Computed values

Calculations on an antimony dopant on a vanadium site (Sb_V) in WVS4 in P-6m2 (1/4 substitution) with PBE+D3(BJ) yield a density of states within about 0.4 eV of the Fermi level of 0.328 states/eV per atom, a net spin moment of the cell of 0.004 μB and a largest spin moment on one atom of 0.001 μB. With LDA, we obtain for a freestanding sheet of FeSe in P4/nmm (2L) (remark: doubtful) a work function of 4.59 eV. Experimentally, FeSe (P4/nmm) has a work function of 5.05 eV (on the (001) face, by laser photoemission, on a cleaved crystal). With PBE+D3(BJ), we obtain for a freestanding sheet of SnPtS2Se2 in Pm (2L) (remark: doubtful) an electron affinity of 4.43 eV. With GGA-PBEsol, we obtain for the (100) InGaAl3As5 surface in Imm2 (4.1 Å thick) a calculated smallest direct gap of 1.535 eV. With GGA-PBE, we obtain for the (110) MgPb surface in P4/mmm (7.8 Å thick) a mean distance to the nearest neighbour of 3.219 Å, a distance between the film's outermost nuclei of 5.200 Å and a shortest distance between two atoms of 3.197 Å. With RPBE, we obtain for the (10-10) MoNbAs2 surface in P-3m1 (11.5 Å thick) a density of states within about 0.2 eV of the Fermi level of 0.555 states/eV per atom. Calculations on the (11-20) Sn2GeSi surface in R3m (6.4-Å-thick slab passivated with hydrogen) with PET-MAD-S 1.6+D3(BJ) (machine-learned potential) yield a surface energy relative to the bulk and H2 molecules of 0.549 J/m². With SevenNet-l3i5 (machine-learned potential), we obtain for Ba2TiSnO6 in Fm-3m a volume of 13.9 Å³ per atom. Calculations on a sheet of Ge2PBr in Pmn21 (1 layer) with HSE06@PBE yield a calculated band gap of 1.73 eV. With PBE+D3(BJ), we obtain for a freestanding sheet of WMoS4 in Pmma (1-layer slab) a cleavage energy of 0.54 J/m². Calculations on a neutral Si vacancy in Ge2Si in I-4m2 (30-atom cell, Si-rich) with WC (remark: doubtful: it includes the strain energy of another functional's geometry) yield a defect formation energy of 2.72 eV. With GGA-PBE, we obtain for S substituting for O (site 2 of 6) in Ga3AlO6 in Cm (1 in 18) a lattice constant a of 12.52 Å, a lattice constant b of 3.109 Å, a lattice constant c of 5.891 Å, a mean distance from the doped site to its 3 nearest neighbours of 2.191 Å and a change in volume per atom of 4.099 %. Calculations on the (010) surface of SnSiO4 in Cmmm (9.7 Å film) with GGA-PBEsol yield a mean distance to the nearest neighbour of 1.849 Å, a distance between the film's outermost nuclei of 8.772 Å and a shortest distance between two atoms of 1.726 Å. With GGA-PBEsol, we obtain for Y substituting for Zr (site 1 of 2) in HfZr3O8 in Pmm2 (1 in 6) a lattice constant a of 3.612 Å, a lattice constant b of 7.244 Å, a lattice constant c of 5.159 Å, a mean distance from the doped site to its 4 nearest neighbours of 2.239 Å and a change in volume per atom of 2.091 %. Calculations on the (11-20) LiVO2 surface in R-3m (4.1 Å thick) with AM05 yield a work function of 2.83 eV. With r2SCAN+D3(BJ), we obtain for a neutral tellurium vacancy (V_Te) in HfTeS2 in P21/m (32-site supercell) a mean outward shift of the defect site's first shell of neighbours of -0.410 Å and a largest shift of a host atom of 0.860 Å. Calculations on Sr4Bi3 in I-43d with LDA (remark: doubtful) yield a density of states within about 0.4 eV of the Fermi level of 0.525 states/eV per atom. With LAK, we obtain for D019 YAl3 in P63/mmc a density of states within about 0.4 eV of the Fermi level of 0.292 states/eV per atom. Calculations on a nickel dopant on a lithium site (Ni_Li) in rock-salt LiH (3.7% Ni-doped) with GGA-PBE yield a net spin moment of the cell of 1 μB and a largest spin moment on one atom of 0.708 μB. With GGA-PBEsol, we obtain for the (110) Heusler MnAu2Al surface (8.9 Å thick) a surface energy of 1.22 J/m². Calculations on an antimony dopant on a tin site (Sb_Sn) in SnSi2Ge3 in P3m1 (1/4 substitution) with GGA-PBE (remark: doubtful: it includes the strain energy of another functional's geometry) yield a substitution energy of 0.45 eV. With GGA-PBEsol, we obtain for a neutral copper vacancy (V_Cu) in cuprite Cu2O (24-site supercell) a mean outward shift of the defect site's first shell of neighbours of -0.189 Å and a largest shift of a host atom of 0.189 Å. With r²SCAN, we obtain for a neutral oxygen vacancy (V_O) in corundum-type Rh2O3 (40-site supercell) a calculated widest gap near the Fermi level of 0.461 eV and a calculated gap between filled and empty levels of 0.461 eV. In the lab, undoped Rh2O3 (Rh2O3-I, corundum, R-3c) shows an optical gap of 1.22 eV (indirect, weak transition near 830 nm, reflectance). Calculations on a freestanding sheet of Ga3TeSe2 with HSE06@PBE yield a calculated band gap of 2.34 eV.